Mn3GaN (Pm-3m): theory against experiment

Lattice constant a
- calculated, LDA: 3.689 Å
- calculated, GGA-PBE: 3.772 Å
- calculated, r²SCAN: 3.989 Å
- calculated, GGA-PBEsol: 3.725 Å
- expt.: 3.898 Å (diffraction)
- expt.: 3.885 Å (cubic, 298 K)
- expt.: 3.903 Å (perovskite type, powder, 293 K)

Volume
- calculated, SevenNet-0 (machine-learned potential): 10.8 Å³/atom
- calculated, HSE06: 14.52 Å³/atom
- calculated, RPBE: 10.97 Å³/atom
- calculated, GGA-PBEsol: 10.34 Å³/atom
- calculated, GGA-PBE: 10.74 Å³/atom
- calculated, PET-OMat-S (machine-learned potential): 10.78 Å³/atom
- calculated, MACE-MPA-0 (machine-learned potential): 11 Å³/atom
- calculated, r²SCAN: 12.68 Å³/atom
- calculated, r2SCAN+rVV10: 12.24 Å³/atom
- calculated, AM05: 10.39 Å³/atom
- calculated, LDA: 10.08 Å³/atom
- calculated, SevenNet-l3i5 (machine-learned potential): 10.78 Å³/atom
- expt.: 11.85 Å³/atom (diffraction)